When the potassium gold antimonide K3Au3Sb2 (R-3m) is calculated with r²SCAN+rVV10, the magnetization M is 0.00 Bohr magnetons per atom.
We ran HSE (33% exact exchange) defect energies in mass action on CuI, doped with 10^17.9 cm⁻³ Li, grown at 100 °C with anion share 0.8 (remark: an upper limit) and found that its base-10 logarithm of the compensating charge per cubic centimeter is 12.
We ran DFT (PBE) on the strontium niobium boride SrNbB4 (P6/mmm) and found that its formation energy per atom is -0.39 eV per atom.
We ran HSE (25% exact exchange in Si, 33% in Ge) defect energies in mass action on Si grown at 1200 °C and doped with B to 10^19.15 cm⁻³ and found that its log₁₀ of the free-hole density nh in cm⁻³ is 19.15, its log10 dopant solubility [cm^-3] is 19.68 and its chemical potential excess over saturation is -0.230 eV.
We ran DFT (r2SCAN) on the Rb-Pt-Cd-Tl compound Rb2Pt3CdTl4 (P6/mmm) and found that its density is 7.51 g/cc, its atomisation energy per atom is 3.05 eV per atom and its density of states at the Fermi level is 0.344 per eV per atom.
When reidite (ZrSiO4) (I41/a) is calculated with DFT (r2SCAN), the mean atomic volume is 9.9 Å³/atom. In the lab, ZrSiO4 (I41/a) shows a volume of 9.81 Å³/atom (diffraction).
When YNiGeSi (Cmcm) is calculated with DFT (r2SCAN), the formation energy per atom is -0.84 eV per atom.
When LiHCO3 (lithium bicarbonate) (C2) is calculated with DFT (r2SCAN), the density is 1.86 g/cc, the E_compound − E_competing phases is 29 meV per atom and the atomisation energy per atom is 4.94 eV per atom.
We ran DFT (PBE) on the barium silver germanide Ba5Ag4Ge4 (Immm) and found that its magnetization M is 0.00 Bohr magnetons per atom.
We ran r²SCAN+rVV10 on the strontium aluminum hydride SrAlH5 (Ama2) and found that its formation energy per atom is -0.42 eV per atom.
When the potassium scandium oxide KScO2 (R-3m) is calculated with DFT (r2SCAN), the density is 3.54 g/cc, the E_compound − E_competing phases is -108 meV per atom and the atomisation energy per atom is 5.66 eV per atom. As measured, it has a density of 3.46 g/cm³ (α-NaFeO2 type, powder).
We ran DFT (r2SCAN) on PbAs2O6 (P-31m) and found that its electron effective mass is 0.40 m_e.
When the bismuth thorium nitride BiTh2N2 (I4/mmm) is calculated with DFT (PBE), the density is 9.89 g/cc, the E_compound − E_competing phases is -228 meV per atom, the atomisation energy per atom is 6.63 eV per atom and the density of states at the Fermi level is 0.16 per eV per atom. As measured, it has a density of 10.3 g/cm³ ((Na0.25Bi0.75)2O2Cl type, X-ray density).
When a (100)-oriented surface of Nd-Rh-Sn compound NdRhSn3 (I4mm) is calculated with RPBE, the RPBE ΔE_ads(*H) is -0.19 eV, the ΔE_ads(CH3) at the RPBE level is 1.11 eV and the RPBE-calculated ΔE_ads(H) − ΔE_ads(CH3) is -1.30 eV.
We ran DFT (r2SCAN) on Ag2Si2O5 (P21) and found that its formation energy per atom is -2.02 eV per atom.
When the thorium selenide Th7Se8 (Fm-3m) is calculated with r²SCAN+rVV10, the mean atomic volume is 27.1 Å³/atom.